PBE+D4 gives AgZn (space group R-3m) a mean atomic volume of 15.7 Å³ per atom. As measured, AgZn (Pm-3m) has a volume of 15.72 Å³/atom (diffraction).